RbRuIF5 [P21/m]; r²SCAN+rVV10; volume: 17.8 Å³/atom
LuMg2In [P4/mmm]; r²SCAN; formation energy: -0.29 eV/atom
CaBe2AsP [Pnma]; r²SCAN; volume: 16.3 Å³/atom
MnVF5 [C2/c]; PBE; volume: 13.6 Å³/atom
double perovskite Sr2FeIrO6 [C2/m]; r²SCAN; density: 7.09 g/cm³; energy above competing phases: -17 meV/atom; cohesive energy: 5.33 eV/atom; states at Fermi level: 0.20 per eV per atom
KIn4 [I4/mmm]; r²SCAN+rVV10; magnetic moment: 0.00 μB/atom
Y2Te3 [Cmcm], no spin; r²SCAN+rVV10; density: 5.84 g/cm³; cohesive energy: 4.87 eV/atom
SrNiTeO6 [P6322]; r²SCAN+U; calculated band gap: 2.05 eV
ReMn6Ge [Fm-3m]; r²SCAN; density: 8.87 g/cm³; cohesive energy: 3.84 eV/atom; states at Fermi level: 0.803 per eV per atom
MnGeO3 [Im-3]; r²SCAN; calculated band gap: 0.68 eV
ScNbCo4 [F-43m]; PBEsol; magnetic moment: 0.00 μB/atom
SrAs [P-62m]; r²SCAN; magnetic moment: 0.00 μB/atom
KNiSb [P63/mmc]; r²SCAN+rVV10; density: 4.40 g/cm³; energy above competing phases: 247 meV/atom; cohesive energy: 3.01 eV/atom; states at Fermi level: 0.92 per eV per atom
Ca5Mn4O10 [P-1]; r²SCAN+U; formation energy: -2.61 eV/atom
Sr2CaBr6 [Pnnm]; DD-r²SCANH with spin-orbit coupling; calculated band gap: 7.31 eV
double perovskite Ba2LuNbO6; DD-RSH-CAM with spin-orbit coupling; calculated excess of the least direct gap over the band gap by DD-RSH-CAM: 0.00 eV
TaNiP2 [Pnma]; PBE; volume: 13.8 Å³/atom
MgZnTiO4 [P4322]; r²SCAN; formation energy: -2.79 eV/atom
Fe4Pt9Au3 [P4/mmm]; r²SCAN (remark: the magnetic order is undecided); magnetic moment: 1.05 μB/atom
LiSrSb [F-43m]; HSE06; calculated band gap: 2.28 eV
K2Si4O9 [P63/m]; r²SCAN; volume: 12.0 Å³/atom [experiment: volume = 12.00 Å³/atom (diffraction)]
Cs3Co2Cl9 [P-3m1]; r²SCAN+U+rVV10; density: 3.73 g/cm³; energy above competing phases: 82 meV/atom; states at Fermi level: 0.43 per eV per atom
LaNiSn [Pnma]; PBEsol; volume: 21.5 Å³/atom
Mg2Ni3Si [R-3m]; r²SCAN; shear modulus: 83 GPa; Young's modulus: 208 GPa
Si3ON3F [Pm]; r²SCAN; density: 2.43 g/cm³; cohesive energy: 5.93 eV/atom
Ba4TiGe3O12 [P1]; HSE06; volume: 17.3 Å³/atom
Cu2HgS2 [C2]; r²SCAN; magnetic moment: 0.00 μB/atom
Li3Ga7 [R-3m]; r²SCAN; formation energy: -0.24 eV/atom
Y3ZrIn4 [Im-3m]; PBE; volume: 25.6 Å³/atom
antiperovskite Mn3ZnN [Pm-3m]; r²SCAN; density: 6.62 g/cm³; energy above competing phases: -34 meV/atom; cohesive energy: 3.56 eV/atom; states at Fermi level: 0.37 per eV per atom
LiScSn [F-43m]; PBE; volume: 21.1 Å³/atom
Na2ThF6 [P-62m]; r²SCAN; formation energy: -3.83 eV/atom